Compound  Space group  System  Method  Volume [A^3/atom]  measured
K2AgIrCl6  P-3m1  -  r²SCAN  27.8  -
TiO2  P3221  -  GGA-PBEsol  19.7  TiO2 (P42/mnm): volume = 10.40 Å³/atom (diffraction)
hexagonal Ba1 Cd1 Sn1  P6₃mc  -  GGA-PBEsol  31.0  -
triclinic F2 Li1  P1̄  -  r²SCAN  11.2  -
Al2PSb  Pmc21  -1% biaxial strain in the (001) plane  PET-OMat-S+D3(BJ) (machine-learned potential)  23.9  -
tetragonal Ba1 Ga2 Sb1  P4mm  -  PET-OMat-S (machine-learned potential)  31.0  -
orthorhombic Al2 As1 In2 Sb3  Pmm2  -  GGA-PBEsol  30.0  -
rhombohedral Ta1 W4  R3̄m  -1% isotropic strain within the (112̄0) plane  OFR2  15.9  -